First-principles data

PBEsol gives SrHN (I4mm, #107) a static dielectric constant κ of 14.5.

In experiments on ZnSiAs2 (I-42d) at ambient pressure, the smallest direct gap is 2.12 eV (300 K, reflectance spectra). DD-RSH-CAM predicts that chalcopyrite ZnSiAs2 (I-42d, #122) (P = 1.5 GPa) has a theoretical smallest direct gap of 1.751 eV.

CAM-B3LYP gives Rb2TeO2F4 (I4/m, #87) a theoretical smallest direct gap of 8.516 eV.

PBEsol gives Rb3AgI2 (Immm, #71) a static dielectric constant κ of 6.1.

BLYP gives Ga3SbNAs3 (Pmm2, #25) (remark: doubtful: it includes the strain energy of another functional's geometry) an E_form of 0.08 eV per atom.

AM05 gives KAg3ZrSe4 (P-43m) (-0.8% uniaxial strain along [110]) a volume per atom of 29.4 Å³/atom.

When Ga2S3 (Cc) is measured, the volume is 21.34 Å³/atom (294 K, diffraction). WC gives Ga2S3 (R-3, #148) a volume per atom of 18.9 Å³/atom.

HSE06 predicts that LaScNi2Sn2 (P-3m1, #164) (strained +1.5% in shear between [11-20] and [0001]) has a theoretical band gap of 0.00 eV.

PBEsol0 gives CsTiO6I (P312, #149) (biaxially strained by -2% in the (0001) plane) a theoretical smallest direct gap of 4.629 eV.

vdW-DF2 gives Cs2SrH4 (I4/mmm, #139) (remark: without LO-TO splitting) a highest phonon wavenumber at q = 0 (without LO–TO splitting) of 1052 cm^-1.

rev-vdW-DF2 gives BaRh2Zn (R-3m) a volume per atom of 23.4 Å³/atom.

PBEsol gives YLuO3 (Pnma, #62) (remark: without LO-TO splitting) a highest phonon wavenumber at q = 0 (without LO–TO splitting) of 649 cm^-1.

PBEsol predicts that WNi3Mg2 (P4/mmm, #123) has an E_form of -0.06 eV per atom.

r2SCAN predicts that TaNbAsP (Imm2, #44) has a density of states within about 0.4 eV of the Fermi energy of 0.192 states/eV per atom.

PET-OMat-S (machine-learned potential) gives V2Mn3 (I4/mmm) a volume per atom of 11.7 Å³/atom.

PBEsol predicts that Cu4MnSe4 (I-42m) has a volume per atom of 18.6 Å³/atom.

r2SCAN gives ZrSn2O6 (P-31m) a volume per atom of 12.3 Å³/atom.

HISS gives LiNbO3-type MgTiO3 (R3c, #161) a GH of 101.9 GPa, a Hill Young's modulus EH of 259.6 GPa, a single-crystal elastic constant C11 of 364.9 GPa, a single-crystal elastic constant C12 of 138.8 GPa, a single-crystal elastic constant C13 of 105.3 GPa and a single-crystal elastic constant C33 of 308.5 GPa.

r2SCAN gives NbW2RuN4 (P3m1, #156) a density of states within about 0.2 eV of the Fermi energy of 0.460 states/eV per atom.

PET-OMAD-S (machine-learned potential) predicts that Ca2Ga3Si (Cm, #8) (remark: without LO-TO splitting) has a highest phonon wavenumber at q = 0 (without LO–TO splitting) of 252 cm^-1.

r2SCAN predicts that AgF (P63/mmc, #194) (biaxially strained by -1.2% in the (0001) plane) has a strain energy of 0.609 meV/atom and a mean in-plane stress σ∥ (positive = tensile) of -0.593 GPa.

PBEsol+D3(BJ) predicts that Si2SeS3 (C2) has a theoretical band gap of 2.21 eV.

r2SCAN predicts that Na2TiTeO6 (R3, #146) has an E_form of -2.13 eV per atom.

PBEsol gives CdCuVO4 (Cm, #8) (remark: doubtful) an E_form of -1.45 eV per atom.